{"formula": "C7H4N2O2Se", "sg": "P21, No. 4", "xc": "r2SCAN+rVV10 shifted to the HSE06 gap", "refractive index at 589 nm (nearly perpendicular to the bc plane)": 1.69, "refractive index at 589 nm (along b)": 2.05, "refractive index at 589 nm (at 4° from c)": 2.43}
{"formula": "CuIn5S8", "sg": "F-43m, No. 216", "xc": "DFT-r2SCAN", "nearest neighbours (Cu–S) [Å]": 2.36, "nearest neighbours (In–S) [Å]": 2.49}
{"formula": "Cd3Pb3Y2", "sg": "Pmmm, No. 47", "xc": "DFT-r2SCAN", "mean Bader basin volume (Y) [Å³]": 17.6, "mean Bader basin volume (Cd) [Å³]": 25.3, "mean Bader basin volume (Pb) [Å³]": 31.4}
{"formula": "CrO6W2", "sg": "P3, No. 143", "xc": "r2SCAN+U", "bulk modulus [GPa]": 244}
{"formula": "BaCuNa2O8V2", "sg": "C2/c, No. 15", "xc": "DFT-r2SCAN", "elastic constant (C46) [GPa]": 5.8}
{"formula": "Ag5Ca4Pd2", "sg": "P2/m, No. 10", "xc": "DFT-r2SCAN", "interband ε2 (3 eV)": 5.6, "interband ε2 (5 eV)": 3.5}
{"formula": "post-perovskite CaO3Ru", "xc": "DFT-r2SCAN", "bulk over shear modulus": 1.90, "longitudinal sound speed [km/s]": 7.29, "transverse sound speed [km/s]": 4.05, "mean sound speed [km/s]": 4.51, "Debye temperature [K]": 601, "minimum lattice thermal conductivity [W/(m K)]": 1.7, "observed": "Debye temperature 607 K (polycrystal, calorimetric, low-temperature heat capacity)"}
{"formula": "BiKTe3Zn", "sg": "P21/m, No. 11", "xc": "r2SCAN+rVV10", "mean Bader basin volume (K) [Å³]": 22.6, "mean Bader basin volume (Bi) [Å³]": 26.0, "mean Bader basin volume (Zn) [Å³]": 16.3, "mean Bader basin volume (Te) [Å³]": 45.9}
{"formula": "Co2PSiY", "sg": "I4mm, No. 107", "xc": "DFT-r2SCAN", "log moment slope with log volume": 1.52, "hydrostatic bulk modulus [GPa]": 154}
{"formula": "C22H22I8N4S4", "sg": "P-1, No. 2", "xc": "r2SCAN+rVV10", "electrons per atom (filled shells, S 3p)": 3.8, "band centre from the valence band top (filled shells, S 3p) [eV]": -3.12, "electrons per atom (filled shells, I 5p)": 5.2, "band centre from the valence band top (filled shells, I 5p) [eV]": -1.38}
{"formula": "MgBeSe2", "sg": "I-42d", "xc": "DFT-r2SCAN", "bulk over shear modulus": 2.08, "longitudinal sound speed [km/s]": 5.25, "transverse sound speed [km/s]": 2.84, "mean sound speed [km/s]": 3.17, "Debye temperature [K]": 341, "minimum lattice thermal conductivity [W/(m K)]": 0.79}
{"formula": "CaPd4Sb3Sr2", "sg": "P-4m2, No. 115", "xc": "DFT-r2SCAN", "shear modulus [GPa]": 19.6, "Young's modulus [GPa]": 53.9, "Poisson ratio": 0.38, "density [g/cm³]": 6.98, "hydrostatic bulk modulus [GPa]": 72.0, "universal anisotropy index": 0.92}